| formula | space group | system | method | remark | result | experiment |
|---|---|---|---|---|---|---|
| AgBiCl₆Rb₂ | Fm-3m, cubic | - | r²SCAN | - | density 3.765 g/cm³; mean distance to the nearest neighbour 2.897 Å; lattice constant a 10.73 Å; mean distance from the Rb site to its 12 nearest neighbours 3.794 Å | - |
| AgCMnSc₂ | P4/mmm, tetragonal | ε_[001] = +1%, uniaxial | HSE06 | - | net magnetic moment 0.00 μB per atom | - |
| HfN₂OTi | I4mm, tetragonal | (110) in-plane biaxial strain of -1.6% | GGA-PBEsol | - | theoretical band gap 0.79 eV | - |
| InPt₂Zn | Pmm2, orthorhombic | (010) in-plane biaxial strain of -0.5% | LDA (VWN) | - | density of states within about 0.2 eV of the Fermi level 0.270 states/eV per atom; mean Fermi velocity 10.63 10⁵ m/s | - |
| Al₄LaSc₅ | P4/mmm, tetragonal | - | HISS | - | theoretical band gap 0.00 eV | - |
| ordered Zn₀.₈Hg₀.₂S | R3m, rhombohedral | - | GGA-PBEsol | doubtful | mean electronic relative permittivity 6.912; mean lattice thermal conductivity at 300 K 3.527 W/(m K); lattice thermal conductivity across the c axis at 300 K 4.753 W/(m K); lattice thermal conductivity along the c axis at 300 K 1.076 W/(m K); mean lattice thermal conductivity at 300 K with a single isotope of each element 3.717 W/(m K); long-wavelength refractive index (mean over directions) 2.629 | - |
| Zn2SeTe | I-42d | - | PET-OMat-S (machine-learned potential) | - | formation energy -0.58 eV per atom | - |
| NiO | R-3m, rhombohedral | ε_[11-20] = -1.5%, uniaxial | DD-PBE0 | - | theoretical band gap 1.63 eV | unstrained NiO (R-3m): band gap = 4.0 eV (powder, O K-edge x-ray emission and absorption) |
| Au₃Ca₄CuGa₂ | Cm, monoclinic | - | PET-OMat-S (machine-learned potential) | - | transverse speed of sound in a polycrystal 1.726 km/s; elastic Debye temperature 202.2 K | - |
| InV₂W | P4/mmm, tetragonal | lattice fixed to that of Ti₂WIn | PET-OMat-S (machine-learned potential) | - | lowest optical phonon at the zone centre (negative if imaginary) 93.10 cm⁻¹ | - |
| N₅RuTa₃V | P3m1, trigonal | - | HISS | doubtful: this method may have relaxed the cell to another structure than the given one | volume 10.2 Å³ per atom | - |
| ordered In₀.₄Al₀.₆N | R-3m, rhombohedral | - | GGA-PBEsol | - | theoretical band gap 2.23 eV | - |
| Ba₂LaNbO₆ | C2/m, monoclinic | ε_[100] = +2%, uniaxial | AM05 | without LO-TO splitting | highest zone-center phonon frequency 752 cm⁻¹ | - |
| O₄Pb₂Sn | P1, triclinic | - | r²SCAN | doubtful: it includes the strain energy of another functional's geometry | formation energy -1.33 eV per atom | - |
| CuOTeY | P4/nmm, tetragonal | - | GGA-PBEsol | without LO-TO splitting | highest zone-center phonon frequency 489 cm⁻¹ | - |
| RbSe₄TlY₂ | P-6m2, hexagonal | - | GGA-PBEsol | - | hole mass (harmonic mean over directions) 0.601 m_e; shear modulus (Hill average) 23.87 GPa; Young's modulus (Hill average) 60.12 GPa; elastic constant C11 71.91 GPa; elastic constant C12 25.87 GPa | - |
| ordered AlP₀.₅As₀.₅ | R-3m, rhombohedral | - | HSE06 | - | volume 17.0 Å³ per atom | - |
| BiNa₂O₄Y | P2/m, monoclinic | at 2.5 GPa | rev-vdW-DF2 | - | theoretical smallest direct gap 2.470 eV | - |
| C15 TiCo2 | Fd-3m | +5.4% shear strain between [001] and [110] | GGA-PBEsol | without LO-TO splitting | highest zone-center phonon frequency 402 cm⁻¹ | - |
| GeSi₅TaTi₂ | C2, monoclinic | - | GGA-PBEsol | - | resistivity at 300 K 13.1 μΩ cm | - |
| B1 OZn | - | ε_[001] = +0.75%, uniaxial | r²SCAN | - | mean lattice thermal conductivity at 300 K 10.66 W/(m K); lattice thermal conductivity across the c axis at 300 K 11.26 W/(m K); lattice thermal conductivity along the c axis at 300 K 9.446 W/(m K); mean lattice thermal conductivity at 300 K with a single isotope of each element 10.80 W/(m K) | unstrained OZn (P63mc): thermal conductivity = 60 W/(m K) (ceramic, 298 K, 0.5% porosity), thermal conductivity = 55 W/(m K) (along c, 295 K, time-domain thermoreflectance); unstrained OZn (wurtzite, P63mc): thermal conductivity = 60 W/(m K) (in the basal plane) |
| Au₄Ge₂Zn | P4/mmm, tetragonal | lattice fixed to that of Rh₄ZnGe₂ | r²SCAN | - | density of states within about 0.2 eV of the Fermi level 0.257 states/eV per atom | - |
| WC-type SZr | - | +2% biaxial strain in (10-10), no Poisson relaxation | HISS | - | energy relative to the unstrained cell 16.27 meV/atom; mean in-plane stress, positive in tension 7.135 GPa | - |
| NiAs-type MgTe | P6₃/mmc, hexagonal | - | r²SCAN | - | formation energy -1.00 eV per atom | MgTe (wurtzite, P63mc): formation enthalpy = -209.2 kJ/mol, or -1.084 eV/atom (298 K) |